First-principles data

With r2SCAN, we obtain for Sr2CaBN3 in P4/mmm a formation energy of -1.18 eV per atom.

With HSE06, we obtain for CdZn$_3$Hg$_2$S$_5$Se in Cm (+3.6% biaxial strain in (001), no Poisson relaxation) a calculated band gap of 1.26 eV.

Calculations on RbIO$_3$ in Pmn2$_1$ (with the lattice vectors of CsIO$_3$) with GW (G0W0@r²SCAN) yield an onset of strong absorption (10 per μm) of 5.106 eV, a reflectance at 589 nm of 9.285 %, a refractive index at 589 nm of 1.877, an extinction coefficient at 589 nm of 0.000, a refractive index at 193 nm of 2.146 and an extinction coefficient at 193 nm of 0.806.

With rVV10, we obtain for Ti2InN in R-3m a volume of 14.8 Å³ per atom.

Calculations on TiO$_2$-II in Pbcn (uniaxial strain ∥ [010]: +2.4%) with PBEsol yield an energy relative to the unstrained cell of 3.671 meV/atom and a uniaxial stress, positive in tension of 4.779 GPa.

With r²SCAN+D3(BJ), we obtain for the zirconium titanium telluride ZrTi$_2$Te$_6$ in P$\bar{3}$1m a density of states within about 0.2 eV of the Fermi level of 0.394 states/eV per atom.

Calculations on the lutetium hafnium nitride LuHfN in P$\bar{6}$m2 (with the lattice vectors of ScHfN) with LDA yield a calculated band gap of 0.00 eV.

Calculations on K$_2$RuO$_2$Cl$_4$ in I4/mmm with HSE06 yield a calculated smallest direct gap of 3.179 eV.

With GFN1-xTB (tight binding), we obtain for ordered Ge$_{0.25}$Si$_{0.75}$ in I$\bar{4}$2d (uniaxial strain ∥ [100]: -3%) (remark: without LO-TO splitting) a highest zone-center phonon frequency of 446 cm⁻¹. In experiments on Ge0.25Si0.75 (diamond-type random alloy, Fd-3m), the highest zone-centre phonon is 502 cm⁻¹ (film, 300 K, Raman scattering).

With PBEsol, we obtain for the Mo-Re compound MoRe$_8$ in I4/mmm a lowest optical phonon at the zone centre (negative if imaginary) of -93.41 cm⁻¹.

With PBEsol, we obtain for PtGe4S2Se3 in R3m a formation energy of -0.18 eV per atom.

With mBJ, we obtain for CuAgAl2S2Se2 in P1 a mean electron effective mass of 0.25 electron masses.

Calculations on Sr2NiAl2Ga in P-6m2 with r2SCAN yield a density of states within about 0.2 eV of the Fermi level of 0.693 states/eV per atom.

Calculations on ordered Ba$_{0.5}$Sr$_{0.5}$Ga$_2$O$_4$ in P$\bar{3}$1m (with the lattice vectors of BaSrAl$_4$O$_8$) with EV93 yield a calculated band gap of 3.71 eV.

With PET-OMat-S (machine-learned potential), we obtain for the lanthanum lutetium iron oxide LaLuFe$_2$O$_6$ in R32 (remark: doubtful: the cell and its end members may not have kept one structure) an energy of mixing from LaFeO3 and LuFeO3 in the R-3c structure of 15.91 meV/atom.

Calculations on the cesium yttrium sulfide CsYS$_2$ in P6$_3$/mmc with HISS yield a volume of 28.8 Å³ per atom.